Compound	Symmetry	System	Theory	Remark	Result	observed
L10-ordered MnGa	-	-	PBE	-	atomic volume 13.5 Å³ per atom	-
Ge2ZrTiO6	I4mm	-	r2SCAN	-	hole effective mass (harmonic mean over directions) 0.681 m0	-
NbW2MoSi8	P2/m	-	PET-MAD-S 1.6 (machine-learned potential)	-	compression modulus 187 GPa	-
WReO6	P4/mmm	-1.2% equibiaxial strain in (001)	PBEsol	-	electronic density of states near the Fermi level (within about 0.2 eV) 0.164 states/eV per atom; strain-induced change in total energy 9.427 meV per atom; mean in-plane stress (negative in compression) -9.021 GPa	-
SiO2 (silica)	C2/c	-	non-SCC DFTB (tight binding)	-	atomic volume 13.9 Å³ per atom	volume = 17.22 Å³/atom (diffraction)
TaSbS5	I4mm	-	SevenNet-l3i5 (machine-learned potential)	without LO-TO splitting	highest-frequency Γ mode without LO–TO splitting 499 1/cm	-
GaSb (gallium antimonide)	I-4m2	1 GPa	WC	-	electronic density of states near the Fermi level (within about 0.2 eV) 0.387 states/eV per atom; mean Fermi velocity ⟨vF⟩ 12.04 10⁵ m/s	-
Li3PS4 (lithium thiophosphate)	I-42m	+0.75% equibiaxial strain in (110)	PBE	doubtful	conduction-band effective mass 1.12 m0	-
Pd3Au3Sn2	Pmm2	-2.4% equibiaxial strain in (001)	r2SCAN	-	atomic volume 17.3 Å³ per atom	-
Ruddlesden-Popper Sr2SnO4	I4/mmm	-0.5% biaxial strain in the (001) plane	CHGNet 0.3.0 (machine-learned potential)	-	strain-induced change in total energy 0.423 meV per atom; mean in-plane stress (negative in compression) -0.894 GPa	-
RuNbO4	Cmmm	10 GPa	PET-OMat-S (machine-learned potential)	-	atomic volume 11.1 Å³ per atom	-
Y2Sc3GaN6	C2/m	-	PBE	without LO-TO splitting	highest-frequency Γ mode without LO–TO splitting 597 1/cm	-